NaRhSe$_{2}$ (R$\bar{3}$m), neutral antisite rhodium on the selenium sublattice (Rh$_{Se}$), 28-atom host supercell; HSE; theoretical gap between filled and empty levels: 1.547 eV; net spin moment of the cell: 1 μB; largest spin moment on one atom: 0.917 μB
SrMg$_{6}$La$_{5}$ (C2/m), neutral antisite magnesium on the lanthanum sublattice (Mg$_{La}$) (site 3 of 3), 24-atom host supercell, chemical potentials taken from the elemental phases; r2SCAN+SOC (remark: doubtful: it includes the strain energy of another functional's geometry); formation energy: 0.69 eV
Tl2Se5, (010) film, about 12 Å thick; HISS+SOC; electron affinity: 4.19 eV
ordered GeSe$_{0.5}$Te$_{0.5}$ (Pmc2$_{1}$), atomically thin sheet, 1L; HSE; theoretical band gap: 1.29 eV
TaRu$_{3}$, (0001)-oriented film, ca. 9 Å thick, outermost ruthenium exchanged for aluminum; HSE; work function: 4.37 eV
Lu$_{2}$Ni$_{2}$In, (100)-oriented film, ca. 7 Å thick, outermost lutetium exchanged for scandium; PBEsol+DMFT; theoretical band gap: 0.00 eV
ZnMoN2 (P63mc), (11-20) surface, 4.3 Å film; HSEsol (remark: doubtful: it includes the strain energy of another functional's geometry); surface energy: 2.18 J/m²
CdScBi (P4/nmm); BEEF-vdW; density of states within about 0.4 eV of the Fermi level: 0.535 states/eV per atom
pyrite-type PdSe$_{2}$, (010) facet, t$_{film}$ = 9.0 Å; HSE12 (remark: doubtful: the k-mesh, or the interpolation on it, may be too coarse); work function: 4.97 eV [experiment: PdSe2 (puckered pentagonal layered, Pbca): work function 4.88 eV (film, 20 layers, Kelvin probe force microscopy)]
AgNCO (P2$_{1}$/m); rev-vdW-DF2; lattice constant a: 3.906 Å; lattice constant b: 5.796 Å; lattice constant c: 5.781 Å [experiment: a = 5.474, b = 6.378, c = 3.417 Å (neutron powder diffraction, on the paper's own axes)]
Ba$_{3}$AlN$_{3}$ (P6$_{3}$/m), (0001) facet, t$_{film}$ = 11.1 Å; PET-OMat-S (machine-learned potential); surface energy: 0.35 J/m²
W$_{6}$PCl$_{17}$ (Imm2), neutral interstitial chlorine (Cl$_{i}$), 24-atom host supercell; optB88-vdW; theoretical widest gap near the Fermi level: 0.229 eV; theoretical gap between filled and empty levels: 0.000 eV